Simulation summary

formula & symmetry & case & method & remark & result & lab value \\
\hline
SrGaSiH & P3m1 & +3.6% biaxial strain in the (0001) plane & PBEsol & - & lattice parameter a 4.299 angstrom; c-axis lattice parameter 4.696 angstrom; ρ_calc 4.119 g/cm³; out-of-plane strain ε⊥ for the (0001) orientation -2.972 % & unstrained SrGaSiH (P3m1): a = 4.188, c = 5.003 Å (diffraction) \\
tetragonal TiZrN2 & P4/mmm & (1+1) SL & PBEsol & - & density of states within about 0.4 eV of the Fermi energy 0.407 states/eV per atom; intraband plasma frequency ωp (isotropic average) 7.840 eV; in-plane Drude plasma frequency 7.826 eV; ħω_p,c 7.869 eV; orientation-averaged ρλ product 6.375 10⁻¹⁶ Ω m²; ρλ figure of merit for basal-plane transport 6.441 10⁻¹⁶ Ω m² & - \\
gray antimony (Sb) & - & - & LDA (VWN) & doubtful & density of states within about 0.2 eV of the Fermi energy 0.077 states/eV per atom & - \\
moissanite-6H (SiC) & - & +1.6% [0001] uniaxial strain, lateral dimensions fixed & PBE0@PBE & - & calculated band-gap energy 3.50 eV & unstrained SiC (6H, P63mc): band gap 2.86 eV (298 K, indirect) \\
wurtzite GeC & P6_3mc & - & WC & - & calculated lowest direct bandgap 2.814 eV & - \\
trigonal AlInSb2 & P3m1 & - & PBEsol & - & calculated band-gap energy 0.41 eV & - \\
CsS2 & I4/mmm & - & PBEsol & - & ρλ figure of merit for basal-plane transport 34.83 10⁻¹⁶ Ω m²; (ρλ)_c 10.33 10⁻¹⁶ Ω m² & - \\
L10 AlTi & - & -1% strain applied along the [110] axis & LDA & - & density of states within about 0.2 eV of the Fermi energy 0.886 states/eV per atom; ⟨vF⟩ 3.798 10⁵ m/s; intraband plasma frequency ωp (isotropic average) 5.076 eV; orientation-averaged ρλ product 8.313 10⁻¹⁶ Ω m²; ΔE vs. the undeformed cell 0.458 meV per atom; stress along the uniaxial loading direction (positive for tension) -0.903 GPa & - \\